Calculated properties

## Tl3AsSe3 in R3m, +1.5% uniaxial strain along [1-100]
GW (G0W0 from PBEsol) results
theoretical lowest direct band-gap energy E_dir: 0.945 eV
expt.: unstrained Tl3AsSe3 (R3m): band gap = 1.3 eV

## CsRbCa2Sb2 in P4mm, on the lattice of CsRbCa2Bi2
DD-r²SCANH results
theoretical lowest direct band-gap energy E_dir: 2.618 eV

## Ge₄PbS₃Te₂ in I4mm
DFT (r2SCAN) results
remark: doubtful: the gap is so narrow that the bands may be crossed or inverted
theoretical lowest direct band-gap energy E_dir: 0.222 eV

## CO₂-III, pressure: 2 GPa
RS-DDH results
theoretical lowest direct band-gap energy E_dir: 12.07 eV

## Na2PtC6N6 in P-31m, +1.5% biaxial strain in the (0001) plane, other dimensions held
DFT (r2SCAN) results
theoretical lowest direct band-gap energy E_dir: 5.894 eV

## AlGaO₃ in C2/c
r²SCANh results
theoretical lowest direct band-gap energy E_dir: 4.864 eV
expt.: AlGaO3 (alloy, R-3c): band gap = 6.45 eV (film, XPS energy-loss onset)

## Lu₂O₅Se in Aem2, at the lattice parameters of Bi₂SeO₅
r²SCANh results
theoretical lowest direct band-gap energy E_dir: 5.313 eV

## SSb₂Se₂ in R3m
HSE06+D3(BJ) results
theoretical lowest direct band-gap energy E_dir: 0.693 eV
expt.: SSb2Se2 (alloy, Pnma): band gap = 1.25 eV (nanostructure, optical absorption)